DFT-PBE predicts that Sc2GaN3 in Immm has a cell parameter a of 3.143 Å, a b lattice parameter of 4.515 Å, a c of 9.324 Å, a crystallographic density D_x of 5.061 g/cm3, a nearest-neighbor distance averaged over all atoms of 2.193 Å and a shortest bond length from Ga to its first coordination sphere of 2.182 Å.
DFT-PBEsol predicts that HgZnPI in Pmm2 (+2% biaxial strain in the (001) plane) has a cell parameter a of 4.193 Å, a b lattice parameter of 4.516 Å, a c of 6.032 Å, a crystallographic density D_x of 6.162 g/cm3, a nearest-neighbor distance averaged over all atoms of 2.482 Å and a shortest bond length from Zn to its first coordination sphere of 2.338 Å.
DFT-PBE predicts that Tb2FeGe4 in Cmcm has a cell parameter a of 3.975 Å, a b lattice parameter of 36.07 Å and a c of 3.911 Å.
DFT-PBEsol gives B₂Co₂MnNi in Cm a cell parameter a of 6.895 Å, a b lattice parameter of 4.141 Å, a c of 4.962 Å, a crystallographic density D_x of 8.220 g/cm3, a nearest-neighbor distance averaged over all atoms of 2.094 Å and a ∠(a, c) of the conventional cell of 133.8 deg.
DFT-PBEsol gives In₆Se₇ in P2₁/m (-0.75% (100) biaxial strain) a cell parameter a of 9.460 Å, a b lattice parameter of 4.039 Å, a c of 17.37 Å, a crystallographic density D_x of 6.317 g/cm3, a nearest-neighbor distance averaged over all atoms of 2.718 Å and a shortest bond length from Se to its first coordination sphere of 2.654 Å. In the lab, In6Se7 (P21/m) shows a = 9.433 Å (on the paper's own axes).
DFT-PBE predicts that CdTi₂ in I4/mmm has a cell parameter a of 2.865 Å, a c of 13.49 Å, a crystallographic density D_x of 6.244 g/cm3 and a nearest-neighbor distance averaged over all atoms of 2.831 Å. Experiment gives it a = 2.865 Å (C11b).
r2SCAN+rVV10 gives SnGe7Se8 in Cm (+0.8% biaxial strain in the (001) plane) a cell parameter a of 9.132 Å, a b lattice parameter of 7.753 Å, a c of 11.07 Å, a crystallographic density D_x of 5.335 g/cm3, a nearest-neighbor distance averaged over all atoms of 2.565 Å and a shortest bond length from Se to its first coordination sphere of 2.541 Å.
DFT-PBEsol gives GeO₇Sc₂Si in Cm (remark: doubtful) a cell parameter a of 6.477 Å.